sillenite Bi12TiO20 / vdW-DF3-opt2 / V/N: 16.1 A^3/atom [lab value: volume 16.09 Å³/atom (293 K, diffraction)]
elpasolite Cs2AgBiBr6 / LAK / formation energy: -1.31 eV atom⁻¹
Ru2TiSi (Fm-3m), on the r2SCAN structure / RPA (remark: from hcp Ti) / formation energy: -0.89 eV atom⁻¹
2H-MoSe2 (P63/mmc) / B3LYP (remark: it relaxed far from the starting structure) / low-frequency dielectric constant: 8.3 [lab value: static permittivity 17.8 (2H, in the basal plane, infrared reflectivity)]
orthorhombic SbSeI (Pnma, no. 62) / optB88-vdW (remark: without LO-TO splitting) / ω_max(Γ): 201 cm-1 [lab value: SbSeI (Pnma): highest zone-centre phonon 206 cm⁻¹ (film, Raman scattering)]
ZrSe3 (P21/m) / BLYP (remark: it relaxed far from the starting structure) / V/N: 43.4 A^3/atom [lab value: volume 23.89 Å³/atom (diffraction)]
kagome metal CsTi3Bi5 / r²SCAN+D4 / elastic modulus C33: 23.4 GPa / elastic modulus C44: 11.0 GPa / elastic modulus C66: 24.4 GPa
Cu3CdTi4O12 (Im-3) / RPBE (remark: of the electrons alone, at long wavelengths) / refractive index (RI): 3.23 / Δn: 0.000